compound & symmetry & system & functional & remark & top optical phonon [cm-1] & observed \\
\hline
Al2AsP & P-4m2, #115 & - & GFN1-xTB (tight binding) & without LO-TO splitting & 389 & - \\
Cd2S3SeZn2 & Pm, #6 & - & PET-OMAD-S+D3(BJ) (machine-learned potential) & without LO-TO splitting & 330 & - \\
YAlO3 & R-3c & at 2.5 GPa & PBEsol & without LO-TO splitting & 774 & - \\
ZnTe & F-43m & -1.5% biaxial strain in the (001) plane & PBE & without LO-TO splitting & 177 & unstrained ZnTe (zinc blende, F-43m): highest zone-centre phonon = 177 cm⁻¹ (single crystal, 300 K, off-resonance Raman) \\
orthorhombic ruthenium diboride & - & -1.6% uniaxial strain along [100] & PET-MAD-S 1.6 (machine-learned potential) & without LO-TO splitting & 818 & - \\
Ge2SSe & Pmn21 & - & LDA & without LO-TO splitting & 290 & - \\
InBi (indium bismuthide) & Pmmn, #59 & -3% biaxial strain in the (001) plane & PET-OMAD-S (machine-learned potential) & without LO-TO splitting & 119 & - \\
ErHf2Zr & Pmm2, #25 & - & SevenNet-0 (machine-learned potential) & without LO-TO splitting & 113 & - \\
Cd2STe & P-4m2, #115 & +1.5% biaxial strain in the (110) plane, other dimensions held & LDA & without LO-TO splitting & 256 & - \\
HfO8Si3 & Cmmm, #65 & - & PBEsol & without LO-TO splitting & 912 & - \\
ScGaAl2N4 & P3m1 & - & PET-OMat-S (machine-learned potential) & without LO-TO splitting & 750 & - \\
GeO6TiZn2 & R3, #146 & - & PBE & without LO-TO splitting & 712 & - \\